ScMoGa$_2$ [Pmm2], (001) biaxial strain, ε = +2% by SCAN → density of states within about 0.2 eV of the Fermi level 0.599 states/eV per atom, mean Fermi velocity 3.407 10⁵ m/s, energy relative to the unstrained cell 8.574 meV/atom, mean in-plane stress, positive in tension 3.892 GPa
K$_6$CSe [P$\bar{6}$m2] by PBE+D3 (remark: doubtful) → density of states within about 0.2 eV of the Fermi level 0.447 states/eV per atom
AuSbH$_4$ [Cmmm], external pressure of 4.5 GPa by LDA (remark: doubtful: the k-mesh, or the interpolation on it, may be too coarse) → density of states within about 0.2 eV of the Fermi level 0.187 states/eV per atom
NaZn2 [P6/mmm], at 4 GPa by LDA → density of states within about 0.2 eV of the Fermi level 0.289 states/eV per atom
AuCu3-type ScIn$_3$ [Pm$\bar{3}$m], under uniaxial strain of -3.6% in the [111] direction by LDA → density of states within about 0.2 eV of the Fermi level 0.490 states/eV per atom
AuIn$_3$ [I4/mmm] by PW91 → density of states within about 0.2 eV of the Fermi level 0.446 states/eV per atom, mean Fermi velocity 12.83 10⁵ m/s
body-centered cubic molybdenum, external pressure of 20 GPa by LDA → density of states within about 0.2 eV of the Fermi level 0.597 states/eV per atom, mean Fermi velocity 8.658 10⁵ m/s, Drude plasma energy (mean over directions) 9.768 eV, resistivity times mean free path, ρλ (mean over directions) 5.193 10⁻¹⁶ Ω m²; vs lab value: Mo (Im-3m): product of resistivity and mean free path = 6.2 10⁻¹⁶ Ω m² (film, 295 K, by Fuchs' model, Fuchs-Sondheimer fit of resistivity against thickness); Mo (Im-3m) at ambient pressure: plasma energy = 7.5 eV
face-centered cubic copper by r²SCAN → density of states within about 0.2 eV of the Fermi level 0.285 states/eV per atom, mean Fermi velocity 11.64 10⁵ m/s
PbTiCSn [Pmm2] by r2SCAN+rVV10 (remark: doubtful: the average over energy may be far from the value at the Fermi level itself, and can even change the other way) → density of states within about 0.2 eV of the Fermi level 0.561 states/eV per atom
Pd$_2$Au$_3$Cu$_2$Si$_3$ [P2/m], under uniaxial strain of +0.8% in the [010] direction by GGA-PBEsol (remark: doubtful: the k-mesh, or the interpolation on it, may be too coarse) → density of states within about 0.2 eV of the Fermi level 0.322 states/eV per atom
γ-TiCu [P4/nmm] by LAK → density of states within about 0.2 eV of the Fermi level 0.536 states/eV per atom, mean Fermi velocity 3.926 10⁵ m/s
ZrPt$_2$Se$_6$ [P$\bar{3}$m1], (0001) biaxial strain, ε = +2.4% by r2SCAN+rVV10 → density of states within about 0.2 eV of the Fermi level 0.144 states/eV per atom